Computed values

| formula | space group | system | method | result | measured |
|---|---|---|---|---|---|
| Sb2S3 | Pnma | sheet, 3 layers | r2SCAN+rVV10 | calculated VBM–CBM gap 1.40 eV | bulk Sb2S3 (orthorhombic stibnite, Pnma): band gap = 1.7 eV (single crystal, optical absorption) |
| 2H-SnS2 | P-3m1 | sheet, 2 layers | RPBE+D3(BJ) | CBM depth below vacuum 5.41 eV | SnS2 (P-3m1): electron affinity = 4.16 eV (single crystal, 300 K, slight surface contamination, possible band bending, XPS and IPES) |